Simulation summary

Pb2GeS4 [P21/m] / HSE06 / calculated bandgap energy: 2.3 eV [observed: Pb2GeS4 (α, monoclinic, P21/c): band gap 2.29 eV]
CdLi2SiS2Se2 [C2] / PET-MAD-S 1.6 (machine-learned potential) / min. optical phonon freq. at Γ (imag. as negative): 68.73 cm-1
3R-CuCNS, -3% (10-10) biaxial strain / HSE06 / calculated Eg^dir: 3.279 eV [observed: CuCNS (rhombohedral beta-CuCNS, R3m): smallest direct gap 3.84 eV (film, UV-vis absorption)]
SrGaTaO5 [C2/c], +1.5% uniaxial strain along [010], other dimensions held / BEEF-vdW / calculated Eg^dir: 3.695 eV